Computed values

As3K2Mo3 [P-6m2] by PBE → atomic volume 25.4 A^3/atom
CeNiAl4 [Cmcm] by PBE → atomic volume 17.7 A^3/atom; vs experimental value: volume 18.17 Å³/atom (diffraction)
CaMn2O6Sr [Pmn21] by r2SCAN+U → atomic volume 10.7 A^3/atom
Al4C6Hf3 [R-3m] by r²SCAN → atomic volume 11.9 A^3/atom
LiCoSeCl [P4/nmm] by r2SCAN+rVV10 → atomic volume 18.0 A^3/atom
Ba2CrO6V [Fm-3m] by r²SCAN → atomic volume 12.2 A^3/atom
Co3ScSi2 [P6/mmm] by PBE → atomic volume 12.9 A^3/atom
Rh5Zr3 [Cmcm] by r²SCAN → atomic volume 16.4 A^3/atom
Th(SO4)F2 [P4/n] by r²SCAN → atomic volume 14.9 A^3/atom
MgB2O4 (magnesium metaborate) [P21/c] by PBE0 → atomic volume 9.4 A^3/atom
KMnF4 (potassium tetrafluoromanganate(III)) [P-1] by r2SCAN+U+rVV10 → atomic volume 13.9 A^3/atom; vs experimental value: KMnF4 (P21/c): volume 14.15 Å³/atom (293 K, diffraction)
NaZnSb (sodium zinc antimonide) [P63mc] by PBE → atomic volume 23.4 A^3/atom; vs experimental value: NaZnSb (P4/nmm): volume 24.61 Å³/atom (diffraction)